DFT results

crystal & space group & case & method & remark & result & lab value \\
\hline
NbAl & Pnma, #62 & - & PBEsol+DMFT & - & maximum dynamically screened moment of a d shell in the paramagnetic state 0.111 μB; instantaneous d-shell moment (maximum over sites) 1.746 μB; quasiparticle mass enhancement factor m*/m$_b$ 1.109 & - \\
Sr2Ni2SiGe5 & Amm2 & - & HSE12s & - & D(E) averaged from about 0.4 eV below to about 0.4 eV above E$_F$ 0.274 states/eV per atom; SrNiSi$_3$–SrNiGe$_3$ mixing energy (I4mm endmembers as reference) 7.554 meV per atom & - \\
BaSbO$_2$Cl & Cmcm, #63 & - & r2SCAN meta-GGA & - & formation energy from the elements -2.33 eV/atom & - \\
Ca$_2$HgSi & Fm$\bar{3}$m, #225 & - & HISS+SOC & - & minimum optical phonon frequency ω$_{min}$ at the Γ point (imaginary modes negative) 80.02 1/cm & - \\
Zr$_3$CN & R32, #155 & - & DFT (PBEsol) & - & bulk modulus B$_0$ 198 GPa & - \\
2H-SnS2 & P-3m1 & - & PET-MAD-S 1.6+D3(BJ) (machine-learned potential) & without LO-TO splitting & ω$_{max}$(Γ) 354 1/cm & highest zone-centre phonon 339 cm⁻¹ (single crystal, room-temperature far-infrared reflectivity) \\
CaAg$_2$Ge$_2$ & I4/mmm, #139 & - & WC & - & calculated band gap E$_g$ 0.00 eV & - \\
BiNbO$_4$ & P2/c, #13 & - & HSE06 hybrid DFT & - & calculated smallest valence-to-conduction band gap at the same k-point 3.345 eV & BiNbO4 (P-1): band gap 3.36 eV (powder, diffuse reflectance) \\
AgCNS & R3m, #160 & - & PET-MAD-S 1.6 (machine-learned potential) & - & formation energy from the elements 0.18 eV/atom & AgCNS (C2/c): formation enthalpy 88 kJ/mol (298 K) \\
zirconium niobium rhenium sulfide ZrNb2ReS8 & P3m1 & - & PBEsol+SOC & - & D(E) averaged from about 0.4 eV below to about 0.4 eV above E$_F$ 0.591 states/eV per atom; maximum spin magnetic moment on a single atom 0.005 μB & - \\
HfAuAl & P63/mmc & on the lattice of NbAuAl & r2SCAN meta-GGA & - & minimum optical phonon frequency ω$_{min}$ at the Γ point (imaginary modes negative) 44.97 1/cm & - \\
Ba$_2$CuO$_2$F$_2$ & I4/mmm, #139 & - & SevenNet-l3i5 (machine-learned potential) & - & Hill shear modulus 35.89 GPa; E$_{Hill}$ 93.01 GPa; C11 139.7 GPa; C12 59.43 GPa; C13 42.21 GPa; C33 120.4 GPa & - \\